Simulation summary

perovskite SrIrO$_3$ in Pnma | r²SCAN | cell length a 5.608 Å | lattice constant b 7.866 Å | c 5.566 Å | ρ 8.868 g cm⁻³ | average nearest-neighbour interatomic distance 2.099 Å | shortest nearest-neighbor distance 2.013 Å [experiment: a = 5.57 Å (on the paper's own axes)]
rhombohedral Hf$_2$ZrVN$_4$ (11$\bar{2}$0) surface in R3m, film thickness 4.7 Å | HSE06 | theoretical band gap E$_g$ 0.00 eV
orthorhombic ordered Ba$_{0.5}$Sr$_{0.5}$ZnO$_2$ in Amm2 | r²SCAN | heat of formation -2.28 eV/atom
trigonal AgCu$_2$ in P$\bar{3}$m1 | LDA | heat of formation 0.13 eV/atom
cubic perovskite SrFeO$_3$ in Pm$\bar{3}$m, B incorporated on the O sublattice, site fraction 1/24 | r2SCAN+rVV10 | DOS near E$_F$ (about ±0.4 eV) 0.149 states/eV per atom | spin polarisation in the vicinity of the Fermi level -3.91 % | total spin moment m$_s$ of the cell 36.72 μB | max. atomic spin moment m$_s$ 3.855 μB
TiSn4S5Se5, sheet | r²SCAN | cell length a 3.718 Å | lattice constant b 16.23 Å | thickness t measured between outermost atomic centres 3.194 Å
tetragonal Zn$_3$GaO$_4$ in I$\bar{4}$2m, neutral O vacancy, 32-atom simulation cell | HSE06 | DOS near E$_F$ (about ±0.4 eV) 0.070 states/eV per atom
Ti$_2$O$_3$, slab model of the (11$\bar{2}$0) surface, ~8 Å thick, outermost O replaced by Se | PBEsol | average nearest-neighbour interatomic distance 2.058 Å | thickness t measured between outermost atomic centres 8.411 Å | separation between a replacement atom and the closest atom in the rest of the thin film 2.490 Å
NbAu2 in P6/mmm, (10-10) surface, 4.0 Å film | r²SCAN | DOS near E$_F$ (about ±0.2 eV) 1.281 states/eV per atom
CaZnAsH in R-3m, (11-20) surface, 4.1 Å film | PBEsol | surface energy 0.66 J/m²
MnAgIn2SeS3 in Cm | PBEsol | ρ 4.846 g cm⁻³ | average nearest-neighbour interatomic distance 2.423 Å | cell length a 8.357 Å | lattice constant b 8.215 Å | c 7.017 Å | conventional unit-cell parameter β 126.1 deg
tetragonal SrPbSn$_2$O$_6$ in I$\bar{4}$2m | PBEsol | mean high-frequency relative permittivity 5.371 | polarization-averaged long-wavelength refractive index 2.317
Ni$_5$GeAs$_2$, slab model of the (001) surface, approximately 11 Å thick, indexed in the ordered unit cell, with P on the outermost As sites | OFR2 | DOS near E$_F$ (about ±0.2 eV) 0.607 states/eV per atom
trigonal ordered Mg$_{0.25}$Cd$_{0.75}$S$_{0.75}$Se$_{0.25}$ in P3m1, neutral Cd vacancy (site 3 of 3), 32-atom simulation cell | BLYP (remark: doubtful) | total spin moment m$_s$ of the cell 0.111 μB | max. atomic spin moment m$_s$ 0.051 μB
rhombohedral Cu$_3$Sb in R$\bar{3}$m | r²SCAN | cell length a 5.482 Å | c 6.654 Å | ρ 8.985 g cm⁻³ | average nearest-neighbour interatomic distance 2.725 Å | average distance from Sb to its 12 nearest neighbors 2.733 Å
cubic YPo (10$\bar{1}$0) surface in Fm$\bar{3}$m, film thickness 7.6 Å | TM | DOS near E$_F$ (about ±0.2 eV) 0.757 states/eV per atom
Zr3MoAl2N2 in P3m1 | HSE06 | theoretical band gap E$_g$ 0.00 eV
hcp Ag in P6$_3$/mmc | optB88-vdW | DOS near E$_F$ (about ±0.4 eV) 0.277 states/eV per atom
triclinic Pd$_9$Te$_{16}$N$_2$ in P1, middle one of the dopant pairs | PBEsol | DOS near E$_F$ (about ±0.4 eV) 0.479 states/eV per atom | pair binding energy (negative = bound) -0.257 eV
orthorhombic ScTi$_5$Co$_6$ in Immm | r²SCAN | cell volume per atom 13.7 Å3/atom
Co6Pd2FeNi in Amm2 | r²SCAN | magnetic moment per atom 1.49 μB/atom
Ca2SF2 in P-3m1 | PET-MAD-S 1.6 (machine-learned potential) | heat of formation -3.54 eV/atom
monoclinic Zn$_7$Al in C2/m | r²SCAN | DOS near E$_F$ (about ±0.4 eV) 0.311 states/eV per atom
monoclinic HfO$_2$ (010) surface in C2/m, film thickness 11.8 Å | TM | theoretical band gap E$_g$ 3.94 eV [experiment: bulk HfO2 (phase not stated): band gap 5.6 eV]